Simulation summary

DFT (PBE) run on H2Cd2O2BrCl (P3m1), 1:1 superlattice finished: electron effective mass = 0.28 electron masses
PBE+D3(BJ) run on 2H-WSe2 finished: static dielectric constant = 13.3; vs measured: static permittivity = 9 (along c)
MACE-MPA-0 (machine-learned potential) run on Cu2TaNbO6 (R32), 2 + 2 superlattice finished: volume = 11.5 Å³ per atom
DFT (r2SCAN) run on Ba4BiSb (I4mm), 1 + 1 superlattice finished: volume = 44.4 Å³ per atom
DFT (PBEsol) run on NiCoTe4 (P-3m1), 2:2 superlattice finished: formation energy = -0.25 eV per atom
WC run on Mg3CdSe4 (Cm) finished: electron effective mass = 0.16 electron masses
SevenNet-0 (machine-learned potential) run on TaSnC2 (P3m1), 2 + 2 superlattice finished: volume = 15.3 Å³ per atom
PBE+D3(BJ) run on TaS2, 2D slab, bilayer, parallel stacking, S above a hollow site finished: lattice constant a = 3.306 Å, mean distance to the nearest neighbour = 2.470 Å, height between the outermost atoms = 9.123 Å, spacing of the two layers' centres = 5.980 Å
MACE-MPA-0 (machine-learned potential) run on InNiCuAg (P4/mmm), 1:1 superlattice finished: bulk modulus = 106 GPa
WC run on Zn2SeS (Pmn21) (remark: doubtful: it includes the strain energy of another functional's geometry) finished: formation energy = -0.73 eV per atom
MACE-MPA-0+D3(BJ) (machine-learned potential) run on GeSnO4 (P21/m) (remark: doubtful) finished: formation energy = -1.79 eV per atom
DFT (PBEsol) run on Ti2Ta2Si3Ge (Pmmm), 1:1 superlattice finished: mean distance from Ta to its 12 nearest neighbours = 2.802 Å
PET-OMAD-S (machine-learned potential) run on chalcopyrite AlAgS2 finished: formation energy = -0.76 eV per atom
PET-OMAD-S (machine-learned potential) run on InTlCs2Cl6 (Fm-3m), 1:1 superlattice finished: volume = 33.0 Å³ per atom
hybrid DFT (HSE06) run on ideal β-cristobalite GeO2 finished: computed band gap = 4.56 eV; vs measured: GeO2 (rutile, P42/mnm): band gap = 4.68 eV (10 K, optical absorption)
hybrid DFT (HSE06) run on InS, 2D slab, bilayer, 180° twist, S above a hollow site finished: ionization energy = 6.55 eV